Calculated properties

When RbKH2S2O6 (space group P1) is calculated with ωB97X, the calculated minimum direct band gap is 11.60 eV.
We ran PBEsol+D3(BJ) on C14H8S6 (space group P2_1/c) (at 3 GPa) and found that its calculated minimum direct band gap is 1.141 eV.
We ran B1WC on Sn2BiNbO6 (space group R3) and found that its calculated minimum direct band gap is 3.362 eV.
We ran GGA-PBEsol on Au2GeSe3 (space group Cc) and found that its calculated minimum direct band gap is 0.610 eV.
We ran HSE on La2Hf2O7 (space group P2_1) (on the lattice of La2Ti2O7) and found that its calculated minimum direct band gap is 5.626 eV and its hole effective mass (harmonic mean over directions) is 2.405 m_e.
When ordered In0.4Al0.6P (space group R3m) (+1.5% biaxial strain in the (10-10) plane) is calculated with GGA-PBEsol, the calculated minimum direct band gap is 1.267 eV.
When PbZrO3 (space group Amm2) is calculated with GW (G0W0 from HSE06), the calculated minimum direct band gap is 4.303 eV.
We ran GGA-PBEsol on In5AlAs2P4 (space group P1) and found that its calculated minimum direct band gap is 0.671 eV.
We ran vdW-DF-cx on Cs2KSbF6 (space group Fm-3m) and found that its calculated minimum direct band gap is 4.356 eV.
When La2Zr2O7 (space group C2/m) is calculated with GW (G0W0 from PBEsol), the calculated minimum direct band gap is 5.681 eV.
When orthorhombic BaSi2 (space group Pnma) (+3.6% biaxial strain in the (100) plane) is calculated with WC, the calculated minimum direct band gap is 0.831 eV. Measurements on BaSi2 (Pnma) find a smallest direct gap of 1.39 eV (film, 500 nm, 295 K, direct absorption edge from photocurrent spectrum).
When Cd4HgS4Te (space group Cm) (-1.6% biaxial strain in the (001) plane) is calculated with HSE, the calculated minimum direct band gap is 0.959 eV, the energy relative to the unstrained structure is 3.237 meV per atom and the average in-plane normal stress (+ tensile, − compressive) is -1.052 GPa.
When ZrS2O6 (space group P-3m1) (on the lattice of ZrSe2O6) is calculated with r2SCAN+D3(BJ), the calculated minimum direct band gap is 3.608 eV.
We ran M06-SX on rhombohedral Sb2Te3 (+1.2% shear strain between [11-20] and [1-100]) and found that its calculated minimum direct band gap is 0.517 eV.
We ran GGA-PBEsol on CsKS (space group Pnma) (on the lattice of RbKS) and found that its calculated minimum direct band gap is 2.696 eV.
We ran GGA-PBEsol on Pb4GeSe3Te2 (space group R-3m) and found that its calculated minimum direct band gap is 0.188 eV.